Simulation summary

tetragonal ordered Ge0.75Si0.25 (P-4m2) | AM05 | volume 22.3 Å³ per atom
3C-SiC (F-43m), uniaxial strain ε = -1% along [110] | GFN1-xTB (tight binding) | harmonic average of the effective mass of holes over crystal directions 0.726 m0 | energy difference ΔE with respect to the unstrained lattice 1.244 meV/atom | axial stress under uniaxial loading (tensile positive) -3.564 GPa [measured: unstrained SiC (3C, F-43m): hole mass = 0.45 m_e]
B2 CuPd (Pm-3m) | r2SCAN | electron-phonon mass enhancement parameter λ 0.097 | electron mean free path at 300 K 34.83 nm
antifluorite K2Te | r2SCAN | computed band-gap energy 2.60 eV
B2 TiFe | WC | density of states N(E) averaged over approximately EF ± 0.2 eV 0.289 states/eV per atom | average band velocity magnitude at EF 4.774 10⁵ m/s
cubic InN (F-43m) | PBEsol | volume 15.5 Å³ per atom [measured: InN (P63mc): volume = 15.39 Å³/atom (diffraction)]
perovskite KMgF3 (Pm-3m) | GW (G0W0 from PBE) | computed band-gap energy 11.41 eV
K (Fm-3m) | LDA | volume 62.7 Å³ per atom [measured: K (Im-3m): volume = 72.23 Å³/atom (78 K, diffraction)]